Compound & Space group & Case & measured & Method & Remark & Result \\
\hline
Mo$_3$Pt$_2$Cu$_3$ & R32 & - & - & GGA-PBEsol & - & incompressibility 205 GPa \\
Cd$_5$S$_4$Se & R3m & - & - & GGA-PBEsol & - & harmonic average of the effective mass of holes over crystal directions 0.292 m_0 \\
TiGaH$_6$ & R-3m & - & - & DFT-LDA & - & average volume per atom 6.1 A^3/atom \\
Bi$_2$In$_2$Sb$_2$Te$_9$ & C2/m & - & - & HSE06+D3(BJ) & doubtful: it includes the strain energy of another functional's geometry & heat of formation -0.22 eV per atom \\
AsFBr$_2$ & Cm & - & - & rev-vdW-DF2 & - & incompressibility 9 GPa \\
Ti$_2$TaMoC$_3$ & P-1 & -1% biaxial strain in the (010) plane & - & r²SCAN & - & D(E) averaged from about 0.4 eV below to about 0.4 eV above E$_F$ 0.411 states/eV per atom; total energy per atom referenced to zero strain 3.337 meV/atom; ⟨σ$_∥$⟩ (tension positive) -4.677 GPa \\
ScGeSbTe$_4$ & R3m & - & - & vdW-DF-C09 & - & D(E) averaged from about 0.2 eV below to about 0.2 eV above E$_F$ 0.114 states/eV per atom \\
AgCu & P4/mmm & +2% uniaxial strain along [100], other dimensions held & - & BEEF-vdW & - & D(E) averaged from about 0.2 eV below to about 0.2 eV above E$_F$ 0.300 states/eV per atom; total energy per atom referenced to zero strain 2.499 meV/atom; uniaxial normal stress (compression negative) 2.643 GPa \\
PbCdSn$_4$S$_6$ & P2/m & at 4 GPa & - & HSE & - & calculated band gap E$_g$ 0.00 eV \\
Pd3TeSe5 & R3 & - & - & LAK & - & D(E) averaged from about 0.2 eV below to about 0.2 eV above E$_F$ 0.367 states/eV per atom \\
zirconium digermanide & P6$_2$22 & - & - & GGA-PBEsol & - & incompressibility 126 GPa \\
CaOsN3 & Cmcm & - & - & HSE & - & calculated band gap E$_g$ 0.00 eV \\
Ba$_6$Mn$_2$N$_6$O & R-3 & - & - & HSE & - & D(E) averaged from about 0.4 eV below to about 0.4 eV above E$_F$ 0.201 states/eV per atom; electron spin polarization in an energy window around E$_F$ 98.87 %; largest atomic spin magnetic moment 0.807 Bohr magnetons \\
KCuBi2O2S2 & P-4m2 & - & - & r²SCAN+D3(BJ) & - & average volume per atom 18.4 A^3/atom \\
Ba$_2$SeTe & P4/nmm & - & - & HSE & - & density ρ 4.305 g cm⁻³; nearest-neighbor distance averaged over all atoms 3.162 angstrom; a-axis length 5.703 angstrom; c-axis length 11.41 angstrom; mean Se-site bond distance (CN = 5) 3.090 angstrom \\
PbCO3 & R32 & - & PbCO3 (Pnma): volume = 13.54 Å³/atom (diffraction) & vdW-DF-cx & - & average volume per atom 15.1 A^3/atom \\